Calculated properties

We ran DFT-HSE06 on GeTe [P3m1] (remark: doubtful) and found that its computed band-gap energy is 0.23 eV. As measured, GeTe (R3m) has an optical gap of 0.8 eV (crystalline, approximate absorption edge, probably Burstein-shifted above the true gap).
When ZrMoAl₆ [P4/mmm] is calculated with DFT (LDA), the computed band-gap energy is 0.00 eV.
When tetragonal AgGaS₂ (uniaxial strain ∥ [110]: +1.2%) is calculated with DD-r²SCANH, the computed band-gap energy is 2.61 eV. As measured, unstrained AgGaS2 (I-42d) has a band gap of 2.73 eV (direct).
When Ta₄ZnAlN₂ [P-6m2] (in the unit cell of V₄ZnAlN₂) is calculated with HSEsol, the computed band-gap energy is 0.00 eV.
We ran evGW0@r²SCAN on GaAs [P4₂/mnm] (under biaxial strain of +1.2% in the (001) plane) and found that its computed band-gap energy is 1.23 eV. In the lab, unstrained GaAs (phase not stated) shows a band gap of 1.42 eV (crystalline material).
When Ba₂CdSeO₆ [Fm-3m] is calculated with DFT (LDA) (remark: doubtful: the gap is so narrow that the bands may be crossed or inverted), the computed band-gap energy is 0.06 eV.
When CaCo₃B₂ [P6/mmm] is calculated with PBEsol+DMFT, the computed band-gap energy is 0.00 eV.
We ran DFT-HSE06 on BaSeI [Immm] and found that its computed band-gap energy is 3.15 eV.
We ran DFT-HSE06 on Zn2SeS [P-4m2] (3 + 3 superlattice) and found that its computed band-gap energy is 2.74 eV.
We ran vdW-DF-cx on Hf2Rh6C [Fm-3m] and found that its computed band-gap energy is 0.00 eV.
We ran DFT (LDA) on B₃N₂P [P3m1] and found that its computed band-gap energy is 0.00 eV.
We ran DFT-HSE06 on zincite (ZnO) (under biaxial strain of +0.8% in the (10-10) plane) and found that its computed band-gap energy is 2.29 eV. As measured, unstrained ZnO (P63mc) has a band gap of 3.2 eV (300 K).
We ran HSE12s on AuPt₂ [C2/m] (in the unit cell of AuCu₂) and found that its computed band-gap energy is 0.00 eV.
When Ga2AsSb [Cm] (+3% uniaxial strain along [100]) is calculated with DFT-HSE06, the computed band-gap energy is 0.55 eV. Measurements on unstrained GaAs0.5Sb0.5 (alloy, F-43m) find a band gap of 0.81 eV.
When BSi₂P [I-42d] is calculated with MS-PBEl, the computed band-gap energy is 0.66 eV.
We ran TASK on MgBe₂Zn₂Te₅ [R3m] and found that its computed band-gap energy is 3.16 eV.
When CaIrO3-type MgGeO₃ (under biaxial strain of +1% in the (100) plane) is calculated with HSE12, the computed band-gap energy is 5.13 eV. Experiment gives unstrained MgGeO3 (Pbca) an optical gap of 5.68 eV (polycrystal, 295 K, diffuse reflectance).
We ran DFT-HSE06 on LuCuSnS3 [P21/m] and found that its computed band-gap energy is 2.01 eV.
We ran evGW@r²SCAN on ZnCd4SSe4 [Imm2] and found that its computed band-gap energy is 1.73 eV.
We ran DFT-HSE06 on AlNbO₄ [Cmmm] and found that its computed band-gap energy is 3.05 eV.
When AuAlSeS [P-1] is calculated with DFT-HSE06, the computed band-gap energy is 1.38 eV.
When Ni₃Ge [I4/mmm] is calculated with HISS, the computed band-gap energy is 0.00 eV.
When Si₃CO₈ [P1] is calculated with DFT-r2SCAN, the computed band-gap energy is 6.84 eV.
When Ba₂SnO₄ [Pbam] is calculated with DD-RSH-CAM, the computed band-gap energy is 4.90 eV.